First-principles data

hcp Cd in P63/mmc, -4.5% biaxial strain in the (10-10) plane by CHGNet 0.3.0 (machine-learned potential) (remark: without LO-TO splitting) → highest phonon wavenumber at q = 0 (without LO–TO splitting) 56 cm^-1
BiGaPb2O6 in P4/mmm by PET-OMat-S (machine-learned potential) → lowest optical phonon frequency at Γ (imaginary shown as negative) -117.7 cm^-1
Al3Ga2ScN6 in C2/m by GGA-PBEsol → transverse sound velocity vt of the polycrystalline aggregate 5.627 km s⁻¹, Debye temperature from elastic wave velocities 885.0 K
FeAlNi2 in P4/mmm, +1.5% uniaxial strain parallel to [001] by GGA-PBE → mean ε_trans -0.653 %
Hf3MgSr4O10 in I-4m2 by GGA-PBEsol → cell volume per atom 16.5 Å3/atom
AlFeO3 in R32 by GGA-PBEsol → cell volume per atom 9.2 Å3/atom [lab value: AlFeO3 (Pna21): volume = 9.85 Å³/atom (298 K, diffraction)]
MoWSe2Te2, nanosheet by r²SCAN (remark: doubtful) → electron affinity (EA) 4.59 eV
Mg2GeSiO6 in R3, -3.6% equibiaxial strain in (0001) by GGA-PBEsol → hole effective mass mh* harmonically averaged over directions 1.549 m_e, E_strained − E_unstrained 40.69 meV/atom, half-trace of the in-plane stress tensor (compression negative) -19.99 GPa
BiSbGa2Te6 in Pm, -2.25% uniaxial strain parallel to [010] by PBE+D3(BJ) → longest Te bond length in the first coordination shell 3.188 angstrom, mean ε_trans 0.743 %
W2MoNbSe8 in P3m1, at 4 GPa by rev-vdW-DF2 → density of states N(E) averaged over approximately EF ± 0.4 eV 0.219 states/eV per atom
Ga2InLuO6 in P-3m1, constrained to the ScInGa2O6 lattice by SevenNet-l3i5 (machine-learned potential) (remark: without LO-TO splitting) → highest phonon wavenumber at q = 0 (without LO–TO splitting) 658 cm^-1
Pd6PtCo7 in P4/mmm, 12 GPa by GGA-PBEsol → density of states N(E) averaged over approximately EF ± 0.4 eV 1.170 states/eV per atom, spin polarisation near the Fermi level -67.44 %, maximum site-projected spin moment 1.811 Bohr magnetons
WSe2, nanosheet by GGA-PBEsol → formation energy per atom -0.47 eV/atom
HfNbO4 in P-4m2 by GGA-PBE → cell volume per atom 11.0 Å3/atom
Nb3TaSe8 in P2/m, -1.5% uniaxial strain parallel to [100] by GFN1-xTB (tight binding) → density of states N(E) averaged over approximately EF ± 0.4 eV 1.246 states/eV per atom, E_strained − E_unstrained 1.491 meV/atom, axial stress under uniaxial loading (tensile positive) -1.538 GPa
MoB in I41/amd, -1% uniaxial strain parallel to [110] by PET-MAD-S 1.6 (machine-learned potential) → E_strained − E_unstrained 1.488 meV/atom, axial stress under uniaxial loading (tensile positive) -4.660 GPa
trigonal Se in P3221, +3% uniaxial strain along [11-20] by PBE+D3(BJ) → E_strained − E_unstrained 1.219 meV/atom, axial stress under uniaxial loading (tensile positive) 0.544 GPa
Ba3ZrTi2O9 in P4mm by GGA-PBEsol → me* 0.64 m_e
LiNaSe2 in P63/mmc by optB86b-vdW (remark: doubtful) → hole effective mass mh* harmonically averaged over directions 0.745 m_e
Nb7TaN8 in P2/m by GGA-PBE → density of states N(E) averaged over approximately EF ± 0.4 eV 0.432 states/eV per atom
EuTe in Fm-3m, +2% uniaxial strain along [111] by r2SCAN+D4 (remark: doubtful) → density of states N(E) averaged over approximately EF ± 0.2 eV 0.454 states/eV per atom, spin polarisation near the Fermi level 87.43 %
AlNbTiC in P-3m1, +3.6% uniaxial strain parallel to [0001] by LDA → density of states N(E) averaged over approximately EF ± 0.2 eV 0.308 states/eV per atom
Ag5PS4Cl2 in Amm2, under +1.12% shear between [001] and [100] by GGA-PBEsol (remark: without LO-TO splitting) → highest phonon wavenumber at q = 0 (without LO–TO splitting) 500 cm^-1
rutile NiF2, +3% equibiaxial strain in (001) by CHGNet 0.3.0 (machine-learned potential) → E_strained − E_unstrained 5.988 meV/atom, half-trace of the in-plane stress tensor (compression negative) 2.822 GPa